When monoclinic Mg2ScCr3O8 (C2) is calculated with HSE06 hybrid DFT, the calculated lowest direct bandgap is 4.87 eV. We ran r2SCAN meta-GGA on orthorhombic VFeB3 (Cmcm) and found that its largest atomic magnetic moment is 1.55 μB, its μ0M is 0.00 T, its modulus of the electron spin polarization P(EF) is 0.0 % and its E(lowest non-FM order) − E(FM) is -21 meV per magnetic atom. When orthorhombic TbCrO3 (Pnma) is calculated with r2SCAN+U, the formation enthalpy is -3.25 eV atom⁻¹. We ran DFT (PBE) on K2NaBP2 (C2/m) and found that its formation enthalpy is -0.41 eV atom⁻¹. We ran HSE06 hybrid DFT on triclinic RbSbBrF3 (P-1) and found that its calculated lowest direct bandgap is 4.94 eV. We ran r2SCAN meta-GGA on rhombohedral TbCuO2 (R-3m) and found that its formation enthalpy is -2.59 eV atom⁻¹. When monoclinic BaC2O4·H2O (C2/m) is calculated with r2SCAN+rVV10, the mass per unit volume is 3.54 g cm⁻³, the formation energy with respect to competing phases is 40 meV atom⁻¹ and the E_coh is 5.39 eV atom⁻¹. We ran r2SCAN+rVV10 on triclinic Lu6B14O21Cl18 (P1) and found that its mass per unit volume is 3.42 g cm⁻³, its formation energy with respect to competing phases is 42 meV atom⁻¹ and its E_coh is 5.93 eV atom⁻¹. We ran DFT (PBE) on cubic CaCr3O4 (Pm-3n) and found that its largest atomic magnetic moment is 2.57 μB, its μ0M is 0.00 T and its E(lowest non-FM order) − E(FM) is -271 meV per magnetic atom. We ran r2SCAN meta-GGA on La2Rh2PbSn3 (Amm2) and found that its net spin moment is 0.00 μ_B/atom. We ran DFT (PBE) on orthorhombic SrNiGe (Pnma) and found that its formation enthalpy is -0.52 eV atom⁻¹. When monoclinic Mn5PtGa2O12 (C2/m) is calculated with DFT (PBEsol) (remark: the magnetic order is undecided), the net spin moment is 0.22 μ_B/atom. We ran r2SCAN meta-GGA on RhPdIn2 (Fm-3m) and found that its volume per atom is 16.9 Å³/atom. We ran r2SCAN meta-GGA on trigonal CsNa3Th2F12 (P-3) and found that its rigidity modulus is 16.8 GPa and its Young's modulus is 45 GPa. We ran HSE06 hybrid DFT on orthorhombic SrSiS3 (P212121) and found that its calculated lowest direct bandgap is 4.46 eV. When Ru4B5P (P-6m2) is calculated with r2SCAN meta-GGA, the mass per unit volume is 8.13 g cm⁻³, the formation energy with respect to competing phases is 127 meV atom⁻¹, the E_coh is 6.23 eV atom⁻¹ and the DOS at EF is 0.48 per eV per atom. We ran PBE linear response, mean field on cubic MnCo (Pm-3m) (transition: Curie) and found that its Curie temperature TC in the mean-field approximation (linear-response method) is 960 K. When La2O2(CN2) (Fmmm) is calculated with r2SCAN meta-GGA, the mass per unit volume is 5.18 g cm⁻³, the formation energy with respect to competing phases is 74 meV atom⁻¹ and the E_coh is 6.64 eV atom⁻¹. We ran r2SCAN+U+rVV10 on orthorhombic KFeCl3 (Pnma) and found that its maximum altermagnetic spin splitting is 0.03 eV, its average AM spin splitting is 0.002 eV and its E(lowest non-altermagnetic order) − E(lowest altermagnetic order) is 0.0 meV per magnetic atom. When monoclinic TaNF (P21/c) is calculated with r2SCAN meta-GGA, the formation enthalpy is -1.97 eV atom⁻¹. When tetragonal BaWO4 (I-42m) is calculated with HSE06 hybrid DFT, the calculated lowest direct bandgap is 6.31 eV. When ZrNI (R-3m) is calculated with r2SCAN+D3, the volume per atom is 21.1 Å³/atom. We ran rev-vdW-DF2 on SrAu2Br8 (C2/m) and found that its formation enthalpy is -0.58 eV atom⁻¹. When K2ZrSi3O9 (P63/m) is measured, the volume is 14.02 Å³/atom (diffraction). We ran r2SCAN meta-GGA on hexagonal K2ZrSi3O9 (P63/m) and found that its volume per atom is 14.2 Å³/atom.